Simulation summary

HfVSe4 (space group Cmmm), +1% uniaxial strain along [100] / DFT-PBEsol / volume 22.9 Å³/atom
Co3 Fe3 Pt2 (space group P4̄m2), (001) biaxial strain, ε = +0.5% / EAM (force field) / volume 11.9 Å³/atom
Hf1 O6 Pb1 Sn1 Ti1 (space group F4̄3m), pressure: 3 GPa / DFT-PBEsol / volume 12.7 Å³/atom
anatase titanium(IV) oxide, (100) biaxial strain, ε = -1.6% / GFN1-xTB (tight binding) / volume 10.0 Å³/atom; vs measured: unstrained TiO2 (I41/amd): volume = 11.36 Å³/atom (diffraction)
Cu1 Ta1 (space group C2/m) / DFT-PBEsol / volume 15.0 Å³/atom
Fe1 Pd3 (space group P4/mmm) / PET-OMat-S (machine-learned potential) (remark: not the ground state) / volume 14.6 Å³/atom
Ge1 Li2 Mo1 Se6 (space group R3̄) / DFT-PBEsol / volume 19.6 Å³/atom
O1 S3 Zn4 (space group P3m1), (0001) biaxial strain, ε = +1% / DFT-PBEsol / volume 17.5 Å³/atom
As1 Ga2 P2 Sb1 (space group Imm2), (100) biaxial strain, ε = -2% / PET-OMAD-S (machine-learned potential) / volume 21.6 Å³/atom
Au1 Cu1 Ni4 Sn2 (space group Amm2), -0.5% axial strain in the [100] direction / DFT-PBEsol / volume 13.6 Å³/atom
alpha-quartz silicon(IV) oxide (space group P3₂21), (0001) biaxial strain, ε = +1% / r2SCAN+D3(BJ)-ATM / volume 12.6 Å³/atom; vs measured: unstrained SiO2 (P3221): volume = 13.03 Å³/atom (diffraction)
Cl6 Rb2 W1 (space group Fm3̄m) / DFT-PBE (remark: doubtful) / volume 29.4 Å³/atom; vs measured: volume = 27.42 Å³/atom (293 K, diffraction)
elemental phosphorus (space group Cmce), pressure: 2 GPa / optB86b-vdW / volume 17.9 Å³/atom; vs measured: P (Cmce) at ambient pressure: volume = 19.03 Å³/atom (293 K, diffraction)
Cd1 Pb3 Te4 (space group Imma) / DFT-PBEsol / volume 31.9 Å³/atom
Cd5Zn3S4Se4 (space group Cm) / Stillinger-Weber (force field) / volume 24.2 Å³/atom
α-trisilicon tetranitride, -1.5% axial strain in the [0001] direction / PET-MAD-S 1.6 (machine-learned potential) / volume 10.3 Å³/atom; vs measured: unstrained Si3N4 (P31c): volume = 10.49 Å³/atom (diffraction)
Al1 Au1 S2 (space group P3̄m1) / DFT-PBEsol / volume 17.0 Å³/atom
Al1 As6 Ga5 (space group Cm) / DFT-PBE / volume 24.2 Å³/atom
O6 Ti1 V3 (space group R3), (0001) biaxial strain, ε = +1% / DFT-PBEsol / volume 9.8 Å³/atom
polar orthorhombic zirconium(IV) oxide / DFT-PBEsol / volume 11.3 Å³/atom; vs measured: volume = 11.28 Å³/atom (diffraction)
ordered Hf₀.₂₅Ti₀.₇₅Si (space group Pm), (001) biaxial strain, ε = +2% / SevenNet-0 (machine-learned potential) / volume 15.8 Å³/atom
Mo3 S8 Sn1 (space group P6̄m2), (0001) biaxial strain, ε = +0.5% / r2SCAN+D3(BJ) / volume 19.1 Å³/atom
Fe2 Ge2 La1 (space group I4/mmm) / DFT-PBE / volume 17.4 Å³/atom
Hf3WC4 (space group Pm-3m) / PET-MAD-S 1.6 (machine-learned potential) / volume 11.7 Å³/atom